Simulation summary

PBE+D3(BJ) predicts that substitutional Cd on the Ga site (CdGa) in In3GaSe3S (P3m1, No. 156) (1 in 4) (remark: doubtful: the moment doesn't fit the electron count, so bands are partly filled on this k-mesh) has a total magnetic moment per cell of 0.553 Bohr magnetons and a maximum spin magnetic moment on a single atom of 0.056 Bohr magnetons. DFT (PBEsol) gives a neutral Li antisite on the Ag site (LiAg) in Li3Ag (Fm-3m, No. 225) (32-atom cell) a N(E) within ~0.4 eV of EF of 0.380 states/eV per atom. DFT (PBE) gives the (11-20) surface of ScAlO3 (scandium aluminate) (R3c, No. 161) (10.2 Å film) a surface energy per unit area of 1.43 J/m². DFT (PBE) gives the (010) surface of TiNb2CN2 (Imm2) (6.5 Å film) a N(E) within ~0.2 eV of EF of 0.365 states/eV per atom. PW91 gives tetragonal rutile tin dioxide(1 0 0) (9.6 Å film) a surface energy per unit area of 1.09 J/m². WC predicts that the (110) surface of rock-salt YBi (Fm-3m) (6.6 Å film) (remark: doubtful: it includes the strain energy of another functional's geometry) has a surface energy per unit area of 1.11 J/m². DFT (PBEsol) gives F substituting for O (6-fold site) in tetragonal BaPbO3 (I4/mcm) (16.7% F) a unit-cell parameter a of 6.047 Å, a lattice parameter c of 9.076 Å, an average of the 2 shortest interatomic distances from the doping site of 2.389 Å and a relative variation of the volume per atom of 6.074 %. r2SCAN meta-GGA gives Zn3InSe3S (P4/mmm) (remark: doubtful: the cell and its end members may not have kept one structure) an E_mix (ref. In4Se3S and Zn4Se3S, both Pm-3m) of -7.049 meV atom⁻¹. optB88-vdW predicts that the (110) surface of Ba2Te3 (I41md) (9.4 Å film) (remark: doubtful: it includes the strain energy of another functional's geometry) has a surface energy per unit area of 0.50 J/m². SevenNet-0 (machine-learned potential) gives CdMgAl2Ga2O8 (Imm2) a VRH shear modulus G of 61.31 GPa, a Young's modulus E in the Hill approximation of 163.8 GPa, a highest zone-center phonon frequency of the computed cell of 761.9 1/cm, an E_mix (ref. CdMgGa4O8 and CdMgAl4O8, both F-43m) of 1.593 meV atom⁻¹, a Poisson's ratio (Voigt–Reuss–Hill average) of 0.336 and a longitudinal sound velocity vl (polycrystalline) of 7.032 km/s. HSE06@PBE gives CdAlGaS4 (C2, No. 5) a calculated band gap Eg of 3.48 eV. DFT (PBE) gives substitutional Si on the Al site (SiAl) in CoAl (cobalt aluminide) (P213, No. 198) (25% Si) a N(E) within ~0.4 eV of EF of 0.841 states/eV per atom. DFT (PBE) gives α-lithium aluminum oxide(11-20) (R-3m, No. 166) (5.7 Å film) a surface energy per unit area of 1.85 J/m². HSE06 hybrid DFT gives Pb2SnSe3(11-20) (P-3m1, No. 164) (4.3 Å film) an electron affinity of 3.15 eV. DFT (PBEsol) predicts that InGa2As3(1 0 0) (Imm2, No. 44) (6.1 Å film) has a calculated band gap Eg of 0.20 eV. DFT (PBEsol) predicts that Ti2NbN3(0 0 1) (I4/mmm, No. 139) (6.4 Å film) has a mean NN distance of 2.075 Å, a slab thickness between the outermost nuclei of 4.470 Å and a shortest nearest-neighbor distance of 2.003 Å. DFT (PBE) predicts that Fe substituting for Ag in Ag (Fm-3m) (3.7% Fe) has a N(E) within ~0.4 eV of EF of 0.409 states/eV per atom, a spin polarisation near the Fermi level of -26.96 %, a total magnetic moment per cell of 3.414 Bohr magnetons and a maximum spin magnetic moment on a single atom of 3.166 Bohr magnetons. PET-MAD-S 1.6 (machine-learned potential) gives MoTe2 (P21/m) (remark: doubtful: it includes the strain energy of another functional's geometry) an E_f of -0.27 eV per atom. Experimentally, it has a formation enthalpy of -84 kJ/mol (powder, 298.15 K, quoted from O'Hare and Hope). DFT (PBE) predicts that the (010) surface of HfZr2N3 (Pmmn) (9.2 Å film) (remark: doubtful) has a N(E) within ~0.2 eV of EF of 0.416 states/eV per atom. SevenNet-0 (machine-learned potential) predicts that LiAgTaNbO6 (C2) has a cell volume per atom of 13.6 Å^3/atom. DFT (PBE) gives Si3Ge5 (Amm2) a calculated band gap Eg of 0.16 eV. DFT-LDA gives MgCdZn2O4(11-20) (P3m1, No. 156) (5.0 Å film) a VBM depth below vacuum of 5.67 eV. SevenNet-l3i5 (machine-learned potential) gives AlBAs2(11-20) (R3m, No. 160) (9.2 Å film) a surface energy per unit area of 0.39 J/m². r2SCAN meta-GGA gives ordered Ba0.5Ca0.5Sb2 (Pm, No. 6) a N(E) within ~0.4 eV of EF of 0.222 states/eV per atom.